Calculated properties

Task: estimate the BEEF-vdW result for orthorhombic Ba3SnS4 (barium tin sulfide) (No. 25) (P = 6 GPa).
Answer: V/N 27.4 Å³ per atom

Q: What does MS-B86bl give for tetragonal CaNi4AsP2 (No. 123)?
A: The formation energy from the elements is -0.58 eV atom⁻¹.

Q: What does DFT-r2SCAN give for tetragonal MgCl2 (magnesium chloride) (No. 122) (remark: doubtful: it relaxed to a cell whose proportions differ from the given one's by over 8%)?
A: The lowest zone-centre optic mode frequency (negative when imaginary) is 61.99 1/cm, the average high-frequency dielectric constant is 2.316, the n_avg (long-wavelength limit, mean over directions) is 1.522 and the signed birefringence (n_ε − n_ω) is 0.013.
Measurements on MgCl2 (chloromagnesite) find a refractive index of 1.675 (at 589 nm, single tabulated index).

Task: estimate the DFT-HSE06 result for tetragonal ordered Cd0.25Zn0.75O (No. 115) (ε_[001] = +0.5%, uniaxial).
Answer: a 3.298 Å, c-axis length 9.500 Å, volumetric mass density 5.987 g/cc, average nearest-neighbor distance 2.011 Å, shortest Zn–X distance (X in the first shell) 1.986 Å and distance from zinc to the furthest atom in its first coordination sphere 1.988 Å

Task: estimate the DFT-PBEsol result for rhombohedral Mg3Zn4O7 (magnesium zinc oxide) (No. 160).
Answer: θ_D from elastic constants 451.1 K

Q: What does DFT-r2SCAN give for tetragonal ordered Mg0.4Zn0.6Te (No. 119) (+1.5% strain along the [110] axis, no transverse cell relaxation)?
A: The average nearest-neighbor distance is 2.701 Å, the shortest Zn–X distance (X in the first shell) is 2.677 Å and the distance from zinc to the furthest atom in its first coordination sphere is 2.680 Å.

Task: estimate the DFT-PBEsol result for NaCuGa2O4 (P-6m2).
Answer: V/N 11.6 Å³ per atom

Q: What does DFT-r2SCAN give for orthorhombic IrSbTe (No. 29)?
A: The volumetric mass density is 10.94 g/cc, the average nearest-neighbor distance is 2.664 Å, the a is 6.447 Å, the b lattice parameter is 6.456 Å, the c-axis length is 6.444 Å and the average Sb-site bond length (4 nearest neighbors) is 2.693 Å.
When IrSbTe (pyrite type, P213) is measured, the density is 11.2 g/cm³ (298 K, ordered, X-ray density).

Q: What does DFT-HSE06 give for GeSb2Se4 (R-3m) (at 1 GPa)?
A: The calculated E_g^dir is 0.275 eV.

Q: What does PET-OMat-S (machine-learned potential) give for rhombohedral Sc2GeS (No. 166)?
A: The incompressibility is 78 GPa.

Q: What does AM05 give for RuB2-type osmium diboride?
A: The DOS near E_F (about ±0.2 eV) is 0.204 states/eV per atom.

Task: estimate the TPSS result for CrB-type calcium monosilicide.
Answer: V/N 23.7 Å³ per atom
Experimentally, CaSi (Cmcm) has a volume of 24.22 Å³/atom (diffraction).

Task: estimate the r2SCAN+D3(BJ) result for monoclinic ordered Zr0.5Ti0.5Se2 (No. 10).
Answer: V/N 23.7 Å³ per atom
Experimentally, Zr0.5Ti0.5Se2 (P2/m) has a volume of 23.13 Å³/atom (diffraction).

Task: estimate the DFT-HSE06 result for MgHgTe2 (I-42d).
Answer: calculated band-gap energy 1.58 eV

Q: What does PET-MAD-S 1.6 (machine-learned potential) give for tetragonal CsClF (No. 139)?
A: The lowest zone-centre optic mode frequency (negative when imaginary) is 35.40 1/cm.

Task: estimate the DFT-PBEsol result for tetragonal LiAgIn2Te4 (lithium silver indium telluride) (No. 82).
Answer: m_h* (harmonic average over directions) 0.247 m0, shear modulus (VRH average) 12.16 GPa, Young's modulus (Voigt–Reuss–Hill average) 32.52 GPa, elastic modulus C11 42.94 GPa and elastic modulus C12 27.81 GPa